| formula | symmetry | case | theory | remark | result | measured |
|---|---|---|---|---|---|---|
| rhombohedral AgC2FeO6 | No. 148 | -3% axial strain in the [0001] direction | PBE | not the ground state | maximum local spin moment 3.801 μB; E(ε) − E(0) 1.595 meV atom⁻¹; uniaxial stress (tension positive) -1.516 GPa | - |
| orthorhombic AlMn2O4 | No. 74 | (001) biaxial strain, ε = +1% | PBE | doubtful: differences from other cells or methods may come from unequal k-meshes, smearings or other settings | maximum local spin moment 3.566 μB | - |
| monoclinic HfS4V | No. 11 | - | r2SCAN | - | maximum local spin moment 1.169 μB | - |
| monoclinic F5MnZn | No. 15 | - | PBE+U | - | maximum local spin moment 3.830 μB | - |
| tetragonal Co2F8KLu | No. 97 | - | r2SCAN | - | maximum local spin moment 2.770 μB | - |
| tetragonal Al2Au2Pr | No. 129 | - | PBEsol | - | maximum local spin moment 2.014 μB | - |
| rhombohedral Co3Li4MnO8 | No. 166 | (0001) biaxial strain, ε = -3% | optB88-vdW | - | maximum local spin moment 2.071 μB | - |
| La2CoNi2 | Cmce | - | PBE | - | maximum local spin moment 0.000 μB | - |
| cubic CdNi3O4 | No. 221 | +1% axial strain in the [111] direction | r2SCAN | doubtful | maximum local spin moment 1.701 μB | - |
| monoclinic F10FeSrV | No. 7 | - | r2SCAN | - | maximum local spin moment 3.470 μB | - |
| cubic FeMnNi4O8 | No. 216 | - | r2SCAN | - | maximum local spin moment 3.960 μB | - |
| monoclinic CrLiO2 | No. 12 | - | HSEsol | - | maximum local spin moment 2.807 μB | CrLiO2 (R-3m): ordered moment 2.68 μB (for Cr, give or take 0.13) |
| tetragonal MnS | No. 119 | - | SCAN | - | maximum local spin moment 4.252 μB | MnS (α, Fm-3m): ordered moment 5 μB (for Mn, 4.2 K) |
| tetragonal MnSe | No. 119 | (110) biaxial strain, ε = -3.6% | WC | - | maximum local spin moment 3.872 μB; E(ε) − E(0) 7.054 meV atom⁻¹; mean in-plane stress σ∥ (positive = tensile) -1.251 GPa | - |
| Zr2Co2In | P4/mbm | - | PBE | - | maximum local spin moment 0.000 μB | - |
| rhombohedral AgCrS2 | No. 160 | (0001) biaxial strain, ε = -4.5% | revPBE | - | maximum local spin moment 2.621 μB | unstrained AgCrS2 (R3m): ordered moment 2.66 μB (for Cr, 1.5 K, neutron powder diffraction) |
| monoclinic MnO6V2 | No. 12 | constrained to the CoV2O6 lattice | PBEsol | doubtful | maximum local spin moment 3.521 μB | - |
| hexagonal CoGa3Gd8 | No. 186 | - | PBE+U | - | maximum local spin moment 7.020 μB | - |
| cubic CoLiLu4 | No. 216 | - | PBE | - | maximum local spin moment 0.000 μB | - |
| monoclinic Cl2CuFV | No. 12 | external pressure of 6 GPa | WC+U | - | maximum local spin moment 2.284 μB | - |
| cubic Cr2O7Rh2 | No. 227 | - | PBE+U | - | maximum local spin moment 2.830 μB | - |
| cubic NNi3V | No. 221 | - | PBE | - | maximum local spin moment 2.025 μB | - |
| T-phase BiFeO3 | - | +1.6% biaxial (001) strain at constant perpendicular cell length | vdW-DF | - | maximum local spin moment 3.744 μB | unstrained BiFeO3 (rhombohedrally distorted perovskite, R3c): ordered moment 4.11 μB (single crystal, for Fe) |
| RbNiBO3 | P212121 | - | PBE+U | - | maximum local spin moment 1.780 μB | - |